DFT results

We ran DFT (r2SCAN) on InB4N5 (I-4m2, no. 119) (remark: without LO-TO splitting) and found that its ω_max(Γ) is 1153 cm-1. We ran PET-OMAD-S (machine-learned potential) on ordered Cd0.25Zn0.75Se (R3m, no. 160) (+1.2% (11-20) biaxial strain) and found that its min. optical phonon freq. at Γ (imag. as negative) is 34.56 cm-1. When CdGa3 (P4/mmm, no. 123) is calculated with PET-OMAD-S (machine-learned potential), the bulk modulus K is 50 GPa. We ran r2SCAN+SOC on LaPt2AgSi2 (P-3m1) and found that its ΔHf is -0.79 eV/atom. When SrCa5Ga4As8 (C2, no. 5) is calculated with DFT (PBEsol), the bulk modulus K is 50 GPa. When Hf3TiC2N2 (P4/mmm) is calculated with DFT (r2SCAN), the N(E) within ~0.2 eV of EF is 0.245 states/eV per atom. We ran DFT (PBEsol) on zinc-blende gallium nitride (uniaxial [111] strain of +2.25%) (remark: without LO-TO splitting) and found that its ω_max(Γ) is 531 cm-1. Experiment gives unstrained GaN (F-43m) a highest zone-centre phonon of 552 cm⁻¹. We ran DFT (r2SCAN) on KFeO6Cl (P312, no. 149) (remark: without LO-TO splitting) and found that its ω_max(Γ) is 816 cm-1. We ran AM05 on CuAgZnSiSTe3 (P1, no. 1) (-1.6% (001) biaxial strain) and found that its calculated lowest direct band-gap energy E_dir is 0.434 eV. When Mg3La3Sc3Cd2In (Imm2) is calculated with DFT (PBEsol), the N(E) within ~0.4 eV of EF is 1.000 states/eV per atom, the Γ-point frequency of the computational cell's topmost phonon branch is 221.2 cm-1 and the mixing energy relative to MgLaScIn and MgLaScCd in the F-43m structure is -0.164 meV atom⁻¹. When Y2Ir3Cu (R-3m) is calculated with MACE-MPA-0 (machine-learned potential), the bulk modulus K is 165 GPa. When ordered Ga0.125Al0.875N (P3m1, no. 156) is calculated with DFT-LDA, the average volume per atom is 10.4 Å³ per atom.